Calculated properties

Calculations on tetragonal ThRh2Si2 [I4/mmm] (+1.2% equibiaxial strain in (100)) with r2SCAN yield a lattice constant c of 10.24 Å, a density ρ of 9.497 g/cc, a mean nearest-neighbor separation of 2.567 Å, a minimum first-shell distance around Si of 2.417 Å, a longest Si–neighbour distance in the first coordination sphere of 2.511 Å and a strain perpendicular to the (100) plane of -1.062 %.

With PBEsol, we obtain for tetragonal EuSrTi2O6 [I-42m] (+2% equibiaxial strain in (100)) a lattice constant c of 7.998 Å, a density ρ of 5.983 g/cc, a mean nearest-neighbor separation of 2.087 Å, a minimum first-shell distance around Eu of 2.531 Å, a longest Eu–neighbour distance in the first coordination sphere of 3.049 Å and a strain perpendicular to the (100) plane of -1.441 %.

Calculations on corundum-type In2S3 (+1% equibiaxial strain in (10-10)) with PBE yield a lattice constant c of 18.06 Å, a density ρ of 4.667 g/cc, a mean nearest-neighbor separation of 2.595 Å, a minimum first-shell distance around S of 2.592 Å, a longest S–neighbour distance in the first coordination sphere of 2.761 Å and a strain perpendicular to the (10-10) plane of -0.935 %. In the lab, unstrained In2S3 (R-3c) shows a = 6.561, c = 17.57 Å (diffraction). In the lab, unstrained In2S3 (β, I41/amd) shows a density of 4.63 g/cm³ (300 K).

Calculations on trigonal Hf3SiNb2N6 [P-3m1] (+0.5% uniaxial deformation along [11-20]) with PBEsol yield a lattice constant c of 15.51 Å, a density ρ of 10.93 g/cc, a mean nearest-neighbor separation of 2.136 Å, a minimum first-shell distance around Si of 2.026 Å, a longest Si–neighbour distance in the first coordination sphere of 2.039 Å and a mean transverse strain ε_trans of -0.147 %.

Calculations on rhombohedral InB2P3 [R3] (-1% equibiaxial strain in (11-20)) with PBE yield a lattice constant c of 17.86 Å, a density ρ of 3.979 g/cc, a mean nearest-neighbor separation of 2.071 Å, a minimum first-shell distance around P of 1.923 Å, a longest P–neighbour distance in the first coordination sphere of 2.362 Å and a strain perpendicular to the (11-20) plane of 0.554 %.

With r2SCAN, we obtain for SiGa [P63mc] (at 2 GPa) (remark: doubtful) a lattice constant c of 7.076 Å.

Calculations on trigonal In2Ga3AlSb6 [P3m1] (+0.5% equibiaxial strain in (0001)) with r2SCAN (remark: doubtful) yield a lattice constant c of 21.89 Å.

Calculations on Hg4SSe3 [P3m1] with r2SCAN (remark: doubtful) yield a lattice constant c of 14.19 Å.

With PBE, we obtain for tetragonal La2CoIn5Ga5 [I-4m2] (-1% equibiaxial strain in (100)) a lattice constant c of 29.72 Å, a density ρ of 6.835 g/cc, a mean nearest-neighbor separation of 2.762 Å, a minimum first-shell distance around In of 2.770 Å, a longest In–neighbour distance in the first coordination sphere of 3.210 Å and a strain perpendicular to the (100) plane of 0.849 %.

With PBEsol, we obtain for BaCuGaP2 [I-4m2] (+1% uniaxial strain along [100]) a lattice constant c of 12.96 Å, a density ρ of 5.575 g/cc, a mean nearest-neighbor separation of 2.597 Å, a minimum first-shell distance around Ga of 2.423 Å and a longest Ga–neighbour distance in the first coordination sphere of 2.436 Å.

Calculations on Y2Co2AlAs [P4mm] with PBE (remark: doubtful) yield a lattice constant c of 6.668 Å.

With PBE+D3(BJ), we obtain for hexagonal MoReS2Se2 [P-6m2] (-0.75% uniaxial deformation along [11-20]) a lattice constant c of 12.56 Å, a density ρ of 7.812 g/cc, a mean nearest-neighbor separation of 2.466 Å, a minimum first-shell distance around Mo of 2.399 Å, a longest Mo–neighbour distance in the first coordination sphere of 2.404 Å and a mean transverse strain ε_trans of 0.158 %.

With PBE, we obtain for Sn3GeSi2 [P3m1] (+0.5% biaxial strain in the (10-10) plane) a lattice constant c of 10.63 Å, a density ρ of 4.676 g/cc, a mean nearest-neighbor separation of 2.576 Å, a minimum first-shell distance around Sn of 2.639 Å, a longest Sn–neighbour distance in the first coordination sphere of 2.879 Å and a strain perpendicular to the (10-10) plane of -0.302 %.

With PBEsol, we obtain for D022-TiGa3 [I4/mmm] (+0.8% biaxial strain in the (100) plane) a lattice constant c of 8.741 Å, a density ρ of 6.953 g/cc, a mean nearest-neighbor separation of 2.650 Å, a minimum first-shell distance around Ga of 2.650 Å and a longest Ga–neighbour distance in the first coordination sphere of 2.888 Å. Experimentally, unstrained TiGa3 (D022, I4/mmm) has a = 3.789, c = 8.734 Å.

With PBE+D3(BJ), we obtain for rhombohedral BiSb3SeTe5 [R3m] (-0.75% uniaxial deformation along [001]) a lattice constant c of 58.72 Å, a density ρ of 6.933 g/cc, a mean nearest-neighbor separation of 3.007 Å, a minimum first-shell distance around Bi of 3.042 Å and a longest Bi–neighbour distance in the first coordination sphere of 3.245 Å.

Calculations on trigonal Mg6S5Se [P3m1] (-1% equibiaxial strain in (10-10)) with PBEsol yield a lattice constant c of 19.45 Å, a density ρ of 2.328 g/cc, a mean nearest-neighbor separation of 2.445 Å, a minimum first-shell distance around Se of 2.515 Å, a longest Se–neighbour distance in the first coordination sphere of 2.562 Å and a strain perpendicular to the (10-10) plane of 1.090 %.

Calculations on wurtzite AlSb [P63mc] (-2% biaxial strain in the (10-10) plane) with PBE yield a lattice constant c of 7.089 Å, a density ρ of 4.198 g/cc, a mean nearest-neighbor separation of 2.669 Å, a minimum first-shell distance around Al of 2.669 Å, a longest Al–neighbour distance in the first coordination sphere of 2.688 Å and a strain perpendicular to the (10-10) plane of 1.304 %. When unstrained AlSb (F-43m) is measured, the density is 4.26 g/cm³ (300 K).

With r2SCAN, we obtain for calcite-type GaBO3 [R-3c] (+3% biaxial strain in the (10-10) plane) a lattice constant c of 14.62 Å, a density ρ of 4.778 g/cc, a mean nearest-neighbor separation of 1.502 Å, a minimum first-shell distance around Ga of 1.984 Å, a longest Ga–neighbour distance in the first coordination sphere of 2.077 Å and a strain perpendicular to the (10-10) plane of -1.717 %. Experiment gives unstrained GaBO3 (R-3c) a = 4.571, c = 14.192 Å (single crystal, 293 K, single-crystal X-ray diffraction).

With PBE, we obtain for rhombohedral Zn6AlBi [R-3m] (remark: doubtful) a lattice constant c of 27.52 Å.

With PBEsol, we obtain for tetragonal Mn2CoAu [P4/mmm] (remark: not the ground state; doubtful) a lattice constant c of 6.210 Å.

Calculations on tetragonal Co3Ni4Cu [P4mm] (+2% uniaxial deformation along [100]) with PBE yield a lattice constant c of 14.03 Å, a density ρ of 8.880 g/cc, a mean nearest-neighbor separation of 2.468 Å, a minimum first-shell distance around Co of 2.427 Å, a longest Co–neighbour distance in the first coordination sphere of 2.568 Å and a mean transverse strain ε_trans of -0.571 %.

Calculations on LiSbS2 [R-3m] (-1% uniaxial strain along [11-20]) with PBEsol yield a lattice constant c of 18.58 Å, a density ρ of 4.066 g/cc, a mean nearest-neighbor separation of 2.679 Å, a minimum first-shell distance around Sb of 2.731 Å, a longest Sb–neighbour distance in the first coordination sphere of 2.737 Å and a mean transverse strain ε_trans of 0.268 %.

With PBEsol, we obtain for tetragonal VTaC2 [I4_1/amd] (+2% uniaxial deformation along [100]) a lattice constant c of 8.552 Å, a density ρ of 10.49 g/cc, a mean nearest-neighbor separation of 2.111 Å, a minimum first-shell distance around Ta of 2.153 Å, a longest Ta–neighbour distance in the first coordination sphere of 2.202 Å and a mean transverse strain ε_trans of -0.298 %.

With PBE, we obtain for rhombohedral LuAl3O6 [R3] (+1.6% uniaxial deformation along [1-100]) a lattice constant c of 13.36 Å, a density ρ of 5.912 g/cc, a mean nearest-neighbor separation of 1.915 Å, a minimum first-shell distance around Al of 1.863 Å, a longest Al–neighbour distance in the first coordination sphere of 2.046 Å and a mean transverse strain ε_trans of -0.463 %.